Task: estimate the GW (G0W0@PBEsol) result for Al2AsSb (space group P3m1) (+2% biaxial strain in the (0001) plane).
Answer: theoretical smallest direct gap 0.809 eV

Q: What does DFT (PBE) give for CsSnClI2 (space group P4/mmm) (at 1 GPa)?
A: The lattice constant a is 6.240 Å, the lattice constant c is 5.478 Å, the density is 4.211 g/cm³, the mean distance to the nearest neighbour is 3.174 Å, the shortest distance from I to its first shell of neighbours is 3.120 Å and the longest distance from I to its first shell of neighbours is 3.120 Å.

Q: What does MACE-MPA-0 (machine-learned potential) give for HfWTe8 (space group P422) (remark: without LO-TO splitting)?
A: The top optical phonon is 150 cm-1.

Task: estimate the DFT (PBE) result for TiAl (space group Pmm2).
Answer: density 3.759 g/cm³, mean distance to the nearest neighbour 2.808 Å, lattice constant a 2.902 Å, lattice constant b 3.813 Å and lattice constant c 8.965 Å
Experiment gives TiAl (P4/mmm) a density of 3.91 g/cm³.

Task: estimate the DFT (PBEsol) result for ZnC2Se2 (space group Pc).
Answer: shortest distance from Se to its first shell of neighbours 1.918 Å and longest distance from Se to its first shell of neighbours 2.073 Å

Q: What does DFT (PBE) give for Y2MnNiO6 (space group P-6m2)?
A: The theoretical band gap is 0.0 eV.
Experimentally, Y2MnNiO6 (monoclinic B-site ordered double perovskite, P21/c) has a band gap of 1.68 eV (ceramic, UV-visible absorption).

Task: estimate the DFT (PBE) result for In2GaSb3 (space group P3m1) (remark: without LO-TO splitting).
Answer: top optical phonon 193 cm-1

Task: estimate the vdW-DF result for Li2H2NCl (space group Pm) (remark: doubtful).
Answer: hole mass (harmonic mean over directions) 0.393 m_e

Q: What does PET-OMAD-S+D3(BJ) (machine-learned potential) give for In3GaSe4 (space group P3m1)?
A: The lowest optical phonon at the zone centre (negative if imaginary) is 14.71 cm⁻¹.

Task: estimate the DFT (PBE) result for MnFeCo6 (space group P4/mmm) (+2.4% biaxial strain in the (100) plane).
Answer: theoretical band gap 0.0 eV

Task: estimate the DFT (PBE) result for TiNbAl2 (space group P4/mmm).
Answer: energy of formation -0.4 eV/atom

Task: estimate the AM05 result for LaScO3 (space group P-3m1) (on the lattice of LaYO3).
Answer: mean electron mass 1.70 m_e

Q: What does PBE+D3(BJ) give for Al2TeSe (space group R3m)?
A: The energy of formation is -0.4 eV/atom.

Q: What does DFT-LDA give for greenockite (CdS) (+2.4% biaxial strain in the (11-20) plane)?
A: The mean electron mass is 0.11 m_e.
Measurements on unstrained CdS (wurtzite, P63mc) find an electron mass of 0.205 m_e (single crystal, exciton magneto-absorption).

Q: What does DFT (PBE) give for Cd4Se3Te (space group P3m1) (+2.4% biaxial strain in the (0001) plane)?
A: The strain normal to the (0001) plane is -1.946 %.

Task: estimate the PBE+D3(BJ) result for AuAlBr4 (space group R-3m).
Answer: density 6.003 g/cm³, mean distance to the nearest neighbour 2.718 Å, lattice constant a 3.874 Å, lattice constant c 34.70 Å and mean distance from the Br site to its 3 nearest neighbours 2.718 Å